{"compound": "rhombohedral double perovskite Ba2BiTaO6", "system": "under +2.4% shear between [1-100] and [0001]", "method": "hybrid DFT (HSE06)", "theoretical smallest direct gap [eV]": 3.619, "energy relative to the unstrained cell [meV/atom]": 0.796, "shear stress [GPa]": 1.010, "measured": "Ba2BiTaO6 (R-3): band gap = 3.2 eV (film, 40 nm, optical absorption)"}
{"compound": "tetragonal MoOCl4 (molybdenum oxytetrachloride)", "space_group": "I4, No. 79", "method": "DD-RSH-CAM", "theoretical smallest direct gap [eV]": 2.944}
{"compound": "tetragonal CsNa2PO4", "space_group": "I-42m, No. 121", "method": "TASK", "theoretical smallest direct gap [eV]": 7.198}
{"compound": "trigonal CdS (cadmium sulphide)", "space_group": "P3m1, No. 156", "method": "DFT (PBEsol)", "theoretical smallest direct gap [eV]": 1.032, "measured": "CdS (P63mc): band gap = 2.58 eV (at 1.3 K)"}
{"compound": "hexagonal Ga4SiC4", "space_group": "P6_3mc, No. 186", "method": "PBE0", "theoretical smallest direct gap [eV]": 3.612}
{"compound": "monoclinic Mg3Al2P4", "space_group": "C2/c, No. 15", "system": "pressurized to 6 GPa", "method": "DFT (LDA)", "theoretical smallest direct gap [eV]": 1.296}
{"compound": "β-indium monoselenide", "system": "under +3.6% shear between [1-100] and [11-20]", "method": "GLLB-SC", "theoretical smallest direct gap [eV]": 1.161, "measured": "unstrained InSe (P63/mmc): band gap = 1.28 eV"}
{"compound": "dolomite (CaMgC2O6)", "system": "[11-20] axis strained uniaxially by +0.8%", "method": "evGW0@r²SCAN", "theoretical smallest direct gap [eV]": 9.831}
{"compound": "monoclinic Cs2Rb2Au2PAs", "space_group": "Pm, No. 6", "system": "with the lattice vectors of Cs2Rb2Ag2PAs", "method": "OFR2", "theoretical smallest direct gap [eV]": 0.958}
{"compound": "monoclinic Hf2Zr2Se7Te", "space_group": "Cm, No. 8", "system": "pressurized to 1.5 GPa", "method": "HSE06+D3(BJ)", "remark": "doubtful: the gap is so narrow that the bands may be crossed or inverted", "theoretical smallest direct gap [eV]": 0.107}
{"compound": "Mg3HgZnS5", "space_group": "R3m", "system": "on the lattice of Cd3HgZnS5", "method": "hybrid DFT (HSE06)", "theoretical smallest direct gap [eV]": 2.057}
{"compound": "orthorhombic CsAgZnSe2", "space_group": "Cmme, No. 67", "method": "DFT (r2SCAN)", "theoretical smallest direct gap [eV]": 2.343}